First-principles data

GaIn2Sb3 (P3m1, No. 156)
functional: AM05
theoretical highest occupied to lowest unoccupied eigenvalue gap: 0.000 eV

IrNi3La2Ge4 (Cmm2, No. 35), As_Ge (next to 2 Ir and 2 Ni), substitution level 1/12
functional: r2SCAN+SOC
density of states within about 0.4 eV of the Fermi energy: 0.626 states/eV per atom

Sn3CuAu2 (Cmcm, No. 63)
functional: SG4
remark: doubtful: it includes the strain energy of another functional's geometry
enthalpy of formation: -0.2 eV atom⁻¹

PbPd2La2 (P4/mbm, No. 127)
functional: r²SCAN
cell parameter a: 8.038 angstrom
lattice parameter c: 3.917 angstrom
expt.: a = 7.951, c = 3.934 Å (diffraction)